{"formula": "CdAl2O4 (cadmium aluminum oxide)", "sg": "P2_1/m, #11", "xc": "DFT-LDA", "remark": "doubtful", "directionally averaged hole effective mass (harmonic mean) [m0]": 0.938}
{"formula": "C6H8N2", "sg": "P2_1/c, #14", "xc": "HSE06+D3", "computed min. direct gap [eV]": 4.289, "directionally averaged hole effective mass (harmonic mean) [m0]": 1.704}
{"formula": "BaCo2Ge", "sg": "P63/mmc", "case": "at 6 GPa", "xc": "DFT (PBEsol)", "electronic DOS in a window of about ±0.2 eV centered on the Fermi energy [states/eV per atom]": 1.239, "degree of spin polarisation around EF [%]": -57.73, "maximum atom-resolved spin moment [μB]": 0.641, "magnetocrystalline anisotropy energy (positive for an easy axis) [meV atom⁻¹]": -0.068, "volumetric magnetocrystalline anisotropy Kmc (positive for easy axis, negative for easy plane) [MJ/m³]": -0.583, "orbital moment m_orb of the most strongly magnetic element [μB]": 0.028}
{"formula": "UOS", "sg": "P4/nmm", "xc": "PBEsol+SOC", "remark": "doubtful", "electronic DOS in a window of about ±0.2 eV centered on the Fermi energy [states/eV per atom]": 1.847}
{"formula": "SnZr2La", "sg": "Cmcm, #63", "xc": "r2SCAN+SOC", "electronic DOS in a window of about ±0.2 eV centered on the Fermi energy [states/eV per atom]": 0.917}
{"formula": "Li5NiTi2", "sg": "I4/mmm, #139", "xc": "DFT-LDA", "electronic DOS in a window of about ±0.2 eV centered on the Fermi energy [states/eV per atom]": 0.747}
{"formula": "HgPt5Pd2", "sg": "I4/mmm", "xc": "MACE-MPA-0 (machine-learned potential)", "remark": "without LO-TO splitting", "top zone-centre optical mode [cm-1]": 183}
{"formula": "HfCa3Sr3O8", "sg": "C2/m, #12", "case": "uniaxial ε_[001] = +2%, ε⊥ = 0", "xc": "DFT (PBEsol)", "strain energy Es [meV atom⁻¹]": 3.051, "σ (uniaxial, tension positive) [GPa]": 3.344}
{"formula": "MgSn2O3", "sg": "Pmn2_1, #31", "case": "(001) in-plane biaxial strain of +2%, no out-of-plane cell relaxation", "xc": "DFT (PBEsol)", "energy at which optical absorption first reaches 10 per micrometre [eV]": 1.586, "reflectivity at 589 nm [%]": 28.00, "real part of the complex refractive index at 589 nm": 3.046, "extinction coefficient κ (λ = 589 nm)": 0.744, "real part of the complex refractive index at 193 nm": 1.567, "extinction coefficient κ (λ = 193 nm)": 1.066}
{"formula": "Mn3Pd3Pt2Ni2", "sg": "P4mm", "xc": "PET-OMat-S (machine-learned potential)", "softest optical mode frequency at q = 0 (negative if unstable) [cm-1]": 45.45}
{"formula": "MoCo3SiGe3", "sg": "P1", "case": "at 5 GPa", "xc": "PET-OMat-S (machine-learned potential)", "volume per atom [Å^3/atom]": 12.8}
{"formula": "C2H6Cl5TaTe", "sg": "Cmc2_1, #36", "case": "P = 3 GPa", "expt.": "C2H6Cl5TaTe (Cmc21) at ambient pressure: volume 17.25 Å³/atom (100 K, diffraction)", "xc": "r2SCAN+rVV10", "volume per atom [Å^3/atom]": 15.0}